Simulation summary

When CuInSe2, doped with 10^17.2 cm⁻³ Zn, grown at 600 °C with anion share 1 and copper share 1 is calculated with VASP (PBEsol with hybrid band edges) (remark: in holes, at the solubility limit), the log10 of the doping limit per cm³ is 5.167.
When TiN: the TiN(001) surface with 2 Al added and 1 N removed, structure 0d5d85 is calculated with our DFT code (PBEsol), the energy from the start is 0.52 eV.
When Rh2Te (Cmcm, No. 63) is calculated with r2SCAN meta-GGA, the volume is 21.3 Å³ per atom.
When Al-doped 4H-SiC (10^17.8 cm⁻³) grown at 1550 °C with an anion share of 1 is calculated with HSE06 defect energies in mass action, the log10 of the holes per cm³ is 16.91, the log10 of the solubility per cm³ is 19.38 and the supersaturation is -1.09 eV.
When the (102) surface of LiBeN (P4/nmm, No. 129) is calculated with r2SCAN meta-GGA, the surface energy is 1.12 J/m².
When K2Re3Se6 (C2/c, No. 15) is calculated with HSE06 hybrid DFT, the computed least direct gap is 1.95 eV.
We ran our DFT code (r2SCAN) on Zn-doped GaAs (10^19.7 cm⁻³) grown at 550 °C with an anion share of 1 (remark: in holes, at the solubility limit) and found that its log10 of the doping limit per cm³ is 19.77.
We ran r2SCAN meta-GGA on the (310) surface of PdPtIn (C2/m, No. 12) and found that its surface energy is 1.18 J/m².
When CoBrCl (P2221) is calculated with r2SCAN+rVV10, the volume is 25.6 Å³ per atom.
When Pb2LaO3I (P2_1/m, No. 11) is calculated with HSE06+D3, the energy of formation is -1.90 eV per atom.
We ran r2SCAN+U on K2Co2O3 (C2, No. 5) and found that its energy of formation is -1.25 eV per atom.
When Zn2GeO4 (I-42d, No. 122) is calculated with r2SCAN meta-GGA, the density is 5.27 g/cm³, the energy above competing phases is 17 meV/atom and the cohesive energy is 4.33 eV/atom. When Zn2GeO4 (R-3) is measured, the density is 4.823 g/cm³.
We ran our DFT code (PBEsol) on MoS2: monolayer MoS2 with 2 O and 1 H added, and 1 Mo removed, structure 72cdde and found that its energy from the start is -4.29 eV.
When Li2Cd3Cl8 (R-3m) is calculated with r2SCAN+rVV10, the energy of formation is -1.60 eV per atom.
We ran r2SCAN meta-GGA on phenacite-type LiZnVO4 and found that its net moment is 0.00 μB per atom.
When the (010) surface of ThRu (Cmcm) is calculated with DFT (PBE), the work function is 3.13 eV.
When ThPt2Ge2 (I4/mmm, No. 139) is calculated with r2SCAN+rVV10, the net moment is 0.00 μB per atom.
When NiBe3Al2 (R-3m, No. 166) is calculated with r2SCAN meta-GGA, the energy of formation is -0.30 eV per atom.
We ran r2SCAN meta-GGA on ScGaO3 (P63/mmc) and found that its static permittivity is 22.9.
When Be2SiO4 (P2_1/c, No. 14) is calculated with DD-r2SCANH, the computed band gap is 10.38 eV. In experiments on Be2SiO4 (R-3), the band gap is 8.5 eV (single crystal, 300 K, estimate from VUV reflection and luminescence excitation spectra).
We ran HSE06+D3 on NaHgCl3 (Pnma, No. 62) and found that its energy of formation is -1.28 eV per atom.
We ran DFT (PBEsol) on LaNi3Zn2 (P6/mmm, No. 191) and found that its energy of formation is -0.35 eV per atom.
When KHo2Al7C7 (P-6m2) is calculated with r2SCAN meta-GGA (remark: 4f moments left out), the net moment is 0.00 μB per atom.
We ran HSE06+D3 on CdI2-type GeI2 (P-3m1) and found that its volume is 33.8 Å³ per atom. When GeI2 (P-6m2) is measured, the volume is 32.94 Å³/atom (diffraction).